{"compound": "BaRh2In", "space_group": "R-3m", "system": "(10-10) surface, 6.7 Å film", "method": "DFT (PBEsol)", "density of states within about 0.2 eV of the Fermi level [states/eV per atom]": 0.948}
{"compound": "AlWBa2O6", "space_group": "Fm-3m", "method": "HSE06 hybrid DFT", "density of states within about 0.4 eV of the Fermi level [states/eV per atom]": 0.391}
{"compound": "ZnTe", "space_group": "R-3m", "system": "isolated sheet, 2 layers", "experiment": "bulk ZnTe (cubic, F-43m): band gap = 2.25 eV (300 K)", "method": "HISS", "calculated band gap [eV]": 2.16}
{"compound": "IrGe4", "space_group": "P3121", "system": "substitutional Zn impurity at the Ge site (Zn_Ge) (site 2 of 3), 1 in 24", "method": "r²SCAN+rVV10", "substitution energy [eV]": 0.55}
{"compound": "MnVZr2Ge2", "space_group": "P-4m2", "system": "substitutional Fe impurity at the Mn site (Fe_Mn), 1 in 4", "method": "r2SCAN meta-GGA", "remark": "doubtful", "lattice constant a [Å]": 3.771, "lattice constant c [Å]": 7.181, "mean distance from the doped site to its 8 nearest neighbours [Å]": 2.616, "change in volume per atom [%]": -0.555}
{"compound": "InNH5OF4", "space_group": "P-1", "method": "GW (G0W0 from r²SCAN)", "calculated widest gap near the Fermi level [eV]": 8.655, "calculated gap between filled and empty levels [eV]": 8.655}
{"compound": "Ag7Cu", "space_group": "Fm-3m", "method": "SCAN+rVV10", "density of states within about 0.4 eV of the Fermi level [states/eV per atom]": 0.258}
{"compound": "Ti2GeN", "space_group": "P63/mmc", "system": "substitutional Nb impurity at the Ti site (Nb_Ti), 1 in 16", "method": "r2SCAN meta-GGA", "lattice constant a [Å]": 3.038, "lattice constant c [Å]": 12.85, "mean distance from the doped site to its 3 nearest neighbours [Å]": 2.189, "change in volume per atom [%]": 0.684}
{"compound": "SnGe3Se8", "space_group": "C2", "method": "BEEF-vdW", "hole mass (harmonic mean over directions) [m_e]": 0.552}
{"compound": "MnFe6Al5", "space_group": "Cmmm", "system": "(010) surface, 12.0 Å film", "method": "DFT (PBEsol)", "density of states within about 0.2 eV of the Fermi level [states/eV per atom]": 1.167, "spin polarisation near the Fermi level [%]": -13.60, "largest spin moment on one atom [μB]": 1.883}
{"compound": "Sn3TaS2Se6", "space_group": "P3m1", "method": "HSE06+D3(BJ)", "density of states within about 0.4 eV of the Fermi level [states/eV per atom]": 0.165}
{"compound": "MoW3S4Te4", "space_group": "Cm", "system": "isolated sheet, 1 layer", "method": "HISS", "calculated smallest direct gap [eV]": 1.854}
{"compound": "CuAgYLa(110) surface", "space_group": "P4mm", "system": "10.0 Å film", "method": "DFT (PBEsol)", "density of states within about 0.2 eV of the Fermi level [states/eV per atom]": 0.933}
{"compound": "ZrTiCoPd", "space_group": "P4mm", "method": "MS-PBEl", "density of states within about 0.2 eV of the Fermi level [states/eV per atom]": 0.867, "mean Fermi velocity [10⁵ m/s]": 2.871}
{"compound": "RaCuB2O5", "space_group": "C2", "method": "r2SCAN meta-GGA", "largest spin moment on one atom [μB]": 0.678}
{"compound": "SnGa2Fe4Ge", "space_group": "I4/mmm", "method": "DFT (PBEsol)", "calculated band gap [eV]": 0.00}
{"compound": "In2NiY", "space_group": "Cmcm", "experiment": "volume = 20.52 Å³/atom (diffraction)", "method": "SOGGA", "volume [Å³/atom]": 19.9}
{"compound": "ZrNiCuZn", "space_group": "F-43m", "system": "Mn substituting for Ni, 1 in 8", "method": "DFT (PBEsol)", "substitution energy [eV]": 1.45}
{"compound": "AlTa4Ge(100) surface", "space_group": "I422", "system": "9.4 Å film", "method": "PET-OMAD-S (machine-learned potential)", "surface energy [J/m2]": 2.74}
{"compound": "MgCdZnTe3", "space_group": "Cm", "system": "(010) surface, 4.5 Å film", "method": "r2SCAN meta-GGA", "electron affinity [eV]": 2.97}
{"compound": "Ti2TaBi", "system": "(110) film, about 12 Å thick, with Sb for the outermost Bi", "method": "HSE06 hybrid DFT", "work function [eV]": 4.27}
{"compound": "Nb2YB6(10-10) surface", "space_group": "P6/mmm", "system": "4.7 Å film", "method": "r²SCAN+SOC", "density of states within about 0.2 eV of the Fermi level [states/eV per atom]": 0.500}
{"compound": "Al2Pd(110) surface", "space_group": "Fm-3m", "system": "18.7 Å film", "method": "HSE06 hybrid DFT", "calculated band gap [eV]": 0.00}
{"compound": "Zr5Se5O3", "space_group": "Cm", "method": "r2SCAN meta-GGA", "formation energy [eV/atom]": -2.18}
{"compound": "Ga2BN3", "space_group": "Imm2", "system": "(100) surface, 5.9 Å film", "method": "HSE12s", "remark": "doubtful: it includes the strain energy of another functional's geometry", "surface energy [J/m2]": 1.50}
{"compound": "Cu3AsS4", "space_group": "P-43m", "system": "substitutional Co impurity at the As site (Co_As), 1 in 4", "method": "r2SCAN meta-GGA", "lattice constant a [Å]": 5.223, "mean distance from the doped site to its 4 nearest neighbours [Å]": 2.136, "change in volume per atom [%]": -2.067}
{"compound": "CoPS(010) surface", "space_group": "Pmn21", "system": "4.4 Å film", "method": "r2SCAN meta-GGA", "work function [eV]": 5.26}
{"compound": "cubic In2Ge2O7", "system": "substitutional Y impurity at the In site (Y_In), 1 in 8", "method": "DFT (PBEsol)", "substitution energy [eV]": -5.48}
{"compound": "VAlO3", "space_group": "P21/m", "system": "(100) surface, 4.9 Å film", "method": "DFT (PBEsol)", "remark": "not the ground state", "largest spin moment on one atom [μB]": 1.257}
{"compound": "Ca3AsP2", "space_group": "P-62m", "system": "neutral native As interstitial (As_i), 36-atom cell", "method": "DFT-LDA", "calculated gap between filled and empty levels [eV]": 0.000}
{"compound": "Cu2GeSe3", "space_group": "P31m", "system": "neutral Se vacancy (next to 2 Cu and 2 Ge), 36-atom cell", "method": "DFT (PBEsol)", "density of states within about 0.4 eV of the Fermi level [states/eV per atom]": 0.366}
{"compound": "GaIn2P2Sb(010) surface", "space_group": "Cm", "system": "8.4 Å film", "method": "r²SCAN+SOC", "electron affinity [eV]": 3.81}